First-principles data

TiWO5 (Pmn21) (+1% biaxial strain in the (001) plane, other dimensions held) was studied in PBE, where its calculated minimum direct energy gap equals 2.052 eV.
NbFeSb (F-43m) was studied in GW (G₀W₀@PBEsol), where its calculated minimum direct energy gap equals 0.894 eV.
beta-MoSi2 (P6222) was studied in HSE06, where its calculated minimum direct energy gap equals 1.092 eV.
Within LDA+U, CuGaSi2O6 (C2/c) is found to have a calculated minimum direct energy gap of 2.638 eV.
Within HSE06@PBE, ordered In0.75Ga0.25N (P63mc) is found to have a calculated minimum direct energy gap of 1.163 eV.
ordered Na0.5Li0.5Cl (P4/mmm) (-4.5% biaxial strain in the (001) plane) was studied in r²SCAN, where its calculated minimum direct energy gap equals 6.434 eV.
TiSn3S7Te (R3m) was studied in r²SCAN, where its calculated minimum direct energy gap equals 0.499 eV.
As measured, OsSbS (P21/c) has a band gap of 1.2 eV (thermal gap, from data above 700 K, resistivity vs temperature). Within HSE06@PBE, OsSbS (P21/c) is found to have a calculated minimum direct energy gap of 2.078 eV.
Cd3ZnSSe3 (Pm) (+2.4% biaxial strain in the (001) plane, other dimensions held) was studied in PBE0@PBE, where its calculated minimum direct energy gap equals 2.037 eV.
Within HSE06, ordered Sn0.8Si0.2Se2 (P-3m1) is found to have a calculated minimum direct energy gap of 1.365 eV.
Al6As2PSb3 (Cm) was studied in HSE06@PBE, where its calculated minimum direct energy gap equals 1.092 eV.
Within LDA, MoCr2Si6 (C222) is found to have a calculated minimum direct energy gap of 0.363 eV.
ZrGeSi2O8 (P3m1) was studied in AM05, where its calculated minimum direct energy gap equals 4.601 eV.
Within HSE06@PBE, AlGa5P6 (Cm) (+2% biaxial strain in the (100) plane, other dimensions held) is found to have a calculated minimum direct energy gap of 2.128 eV.
Experiment gives Ga3AlN4 (alloy, P63mc) a band gap of 3.95 eV (film, 106 nm, 300 K, spectroscopic ellipsometry). Within B3LYP+D3(BJ)-ATM, Ga3AlN4 (R-3m) (on the lattice of Sc3AlN4) is found to have a calculated minimum direct energy gap of 1.984 eV.
Zn3S2Se (P3m1) was studied in GW (G₀W₀@PBE), where its calculated minimum direct energy gap equals 2.416 eV.
Within HSE06@PBE, In2Au2O3S3 (C2) (-1% biaxial strain in the (100) plane) is found to have a calculated minimum direct energy gap of 1.679 eV.
Within HSE06@PBE, Zn2SnGeN4 (Pc) (at 2.5 GPa) is found to have a calculated minimum direct energy gap of 2.062 eV.
Ga3Al4As7 (R3m) (R3m order with 29% unlike pairs) was studied in HSE06, where its calculated minimum direct energy gap equals 1.645 eV.
Within HSE06, YAl2GaN4 (I4/mmm) is found to have a calculated minimum direct energy gap of 2.688 eV.
Within HSE06, AlBN2 (P-6m2) is found to have a calculated minimum direct energy gap of 3.667 eV.
ordered In0.5Ga0.5Se (R3m) (-1.6% biaxial strain in the (0001) plane) was studied in PBE+D3(BJ), where its calculated minimum direct energy gap equals 0.658 eV.
HfTiI8 (P2) was studied in GW (G₀W₀@PBE), where its calculated minimum direct energy gap equals 2.658 eV.
ordered Sn0.2Ge0.4Si0.4 (Cm) was studied in r²SCAN, where its calculated minimum direct energy gap equals 0.754 eV.
Measurements on CuIn5Se8 (P-42m) find a band gap of 1.32 eV (film). Within PBEsol, CuIn5Se8 (P-42m) (remark: doubtful: the gap is so narrow that the bands may be crossed or inverted) is found to have a calculated minimum direct energy gap of 0.131 eV.
In experiments on GaP0.2As0.8 (alloy, F-43m), the band gap is 1.67 eV (polycrystal, 1e+17 carriers per cm³, 300 K, direct, electroreflectance). Ga5PAs4 (R3m) was studied in PBE, where its calculated minimum direct energy gap equals 0.348 eV.
Within r²SCAN+rVV10, ordered SnS1.5Se0.5 (P3m1) (+0.75% shear strain between [11-20] and [1-100]) is found to have a calculated minimum direct energy gap of 1.328 eV.
Within GW (G₀W₀@PBE), ordered Sc0.5Al0.5N (P4/mmm) is found to have a calculated minimum direct energy gap of 1.851 eV.
Within HSE06@PBE, AlB2N3 (C2/m) (at 1 GPa) is found to have a calculated minimum direct energy gap of 4.527 eV.
When Mg0.5Zn0.5O (alloy, P63mc) is measured, the band gap is 4.5 eV (film). ordered Mg0.5Zn0.5O (P3m1) was studied in HSE06@PBE, where its calculated minimum direct energy gap equals 3.306 eV.
In the lab, unstrained LiNbO3 (R3c) shows a smallest direct gap of 3.8 eV (single crystal, optical absorption). paraelectric LiNbO3 (R-3c) (-1.5% biaxial strain in the (11-20) plane) was studied in PBE0@PBE, where its calculated minimum direct energy gap equals 5.252 eV.
Within PBE0@PBE, a freestanding sheet of BiOI is found to have a calculated minimum direct energy gap of 3.688 eV.